First-principles data

We ran MACE-MPA-0+D3(BJ) (machine-learned potential) on Ba2ZnGe2O7 [P-421m] and found that its formation energy is -2.38 eV per atom.

When Sn2GeSi [R3m] is calculated with DFT (PBEsol), the lattice constant a is 4.278 Å, the lattice constant c is 20.95 Å, the density is 5.073 g/cm³, the mean distance to the nearest neighbour is 2.608 Å and the shortest distance between two atoms other than H is 2.597 Å.

We ran r2SCAN meta-GGA on a (11-20)-oriented surface of HgZnSSe [R3m] (film 8.1 angstroms in thickness) and found that its electron affinity is 4.36 eV.

We ran DFT (PBEsol) on the point defect Sb_Se in pyrite-type zinc diselenide [Pa-3] (substitution level 1/16) and found that its calculated widest gap near the Fermi level is 0.340 eV and its calculated gap between filled and empty levels is 0.000 eV.

When the point defect V_N× in γ-silicon nitride (28-atom supercell, Si-rich conditions) is calculated with r2SCAN meta-GGA, the formation energy is 3.64 eV.

In experiments on MgTa2O6 (P42/mnm), a = 4.714, c = 9.204 Å (300 K, powder X-ray diffraction). When trirutile-type magnesium tantalate is calculated with DFT (PBE), the lattice constant a is 4.774 Å and the lattice constant c is 9.253 Å.

When the (010) surface of MnFe3 [Cmmm] (3.9 Å film) is calculated with DFT-LDA (remark: doubtful), the net magnetic moment is 1.62 μB per atom.

As measured, BN (hexagonal (h-BN), P63/mmc) has a smallest direct gap of 6.45 eV (film, doped, 300 K, photocurrent excitation spectroscopy). When c-boron nitride is calculated with r2SCAN meta-GGA, the calculated smallest direct gap is 9.483 eV.